First-principles data

crystal; space group; system; measured; method; remark; result
ScSbSe2Te; R3m; +2.25% uniaxial strain along [1-100], other dimensions held; -; r2SCAN+rVV10; -; "harmonic average of the effective mass of holes over crystal directions 0.288 m_e; elastic strain energy 3.402 meV atom⁻¹; uniaxial stress σ (positive in tension) 1.780 GPa"
tetragonal perovskite BaTiO3; -; under uniaxial strain of -3% in the [001] direction; -; PBE; doubtful; harmonic average of the effective mass of holes over crystal directions 1.191 m_e
GeSi3O8; C2/m, monoclinic; (100)-plane biaxial strain: +0.75%; -; LDA; -; harmonic average of the effective mass of holes over crystal directions 1.264 m_e
MgGe3Zn2O6; P3m1; -; -; rVV10; doubtful; harmonic average of the effective mass of holes over crystal directions 0.955 m_e
open-framework Si (Si24); Cmcm; at 4 GPa; Si (Fd-3m) at ambient pressure: hole mass = 0.56 m_e (single value); GLLB-SC; -; harmonic average of the effective mass of holes over crystal directions 0.316 m_e
Ag2Ta4O11; R-3c; -; -; r2SCAN; -; harmonic average of the effective mass of holes over crystal directions 2.066 m_e
Na2HCl; P4/mbm, tetragonal; -; -; WC; -; harmonic average of the effective mass of holes over crystal directions 1.051 m_e
Ga2PAs; P-4m2, tetragonal; (100)-plane biaxial strain: +1%; -; PBE; -; "harmonic average of the effective mass of holes over crystal directions 0.100 m_e; elastic strain energy 2.078 meV atom⁻¹; average of the two in-plane principal stresses (tension taken as positive) 1.500 GPa"
Ga3AlP3As; Cm, monoclinic; (001)-plane biaxial strain: +2%; -; PBE; -; "harmonic average of the effective mass of holes over crystal directions 0.189 m_e; elastic strain energy 7.229 meV atom⁻¹; average of the two in-plane principal stresses (tension taken as positive) 2.724 GPa"
Ba2CaWS6; I4/m, tetragonal; (001)-plane biaxial strain: -1%; -; PBEsol; doubtful: the gap is so narrow that the bands may be inverted; harmonic average of the effective mass of holes over crystal directions 0.325 m_e
Cs2PbSnI6; Pmc21; +1.5% biaxial strain in the (001) plane; -; LDA; doubtful; harmonic average of the effective mass of holes over crystal directions 1.194 m_e
ZrTiO4; Pnc2, orthorhombic; -; -; WC; doubtful; harmonic average of the effective mass of holes over crystal directions 3.024 m_e
Pb2HfTiO6; P4/mmm, tetragonal; -; -; r2SCAN; -; harmonic average of the effective mass of holes over crystal directions 0.466 m_e
elpasolite K2NaAlF6; -; -; -; PBE; doubtful; harmonic average of the effective mass of holes over crystal directions 4.041 m_e
YScN2; Cm, monoclinic; -; -; LAK; -; harmonic average of the effective mass of holes over crystal directions 0.385 m_e
alpha-LiBO2; -; -; -; PBE; doubtful; harmonic average of the effective mass of holes over crystal directions 2.177 m_e
Bi2O2Se; I4/mmm; at 3 GPa; Bi2O2Se (I4/mmm) at ambient pressure: hole mass = 2.41 m_e (single crystal, longitudinal, ARPES); r2SCAN+D3(BJ); -; harmonic average of the effective mass of holes over crystal directions 0.520 m_e
Zr2S3Se; -; two-dimensional structure; -; GFN1-xTB (tight binding); doubtful; harmonic average of the effective mass of holes over crystal directions 3.625 m_e
SnGe3Si2N8; Pm, monoclinic; -; -; GLLB-SC; doubtful; harmonic average of the effective mass of holes over crystal directions 2.791 m_e
La2Ti2O7; Cmc21; -; -; PBE; -; harmonic average of the effective mass of holes over crystal directions 4.166 m_e
MgZn3O4; P3m1, trigonal; (0001)-plane biaxial strain: -3.6%; -; PBE+D3(BJ); -; harmonic average of the effective mass of holes over crystal directions 0.719 m_e
KBe2BO3F2; R32, rhombohedral; -; -; r2SCAN+D3(BJ); -; harmonic average of the effective mass of holes over crystal directions 2.821 m_e
NaBiO3; R3c, rhombohedral; -; -; r2SCAN; doubtful; harmonic average of the effective mass of holes over crystal directions 6.331 m_e
InAlSb2; P-4m2, tetragonal; (110)-plane biaxial strain: +1%; -; PBE; -; harmonic average of the effective mass of holes over crystal directions 0.072 m_e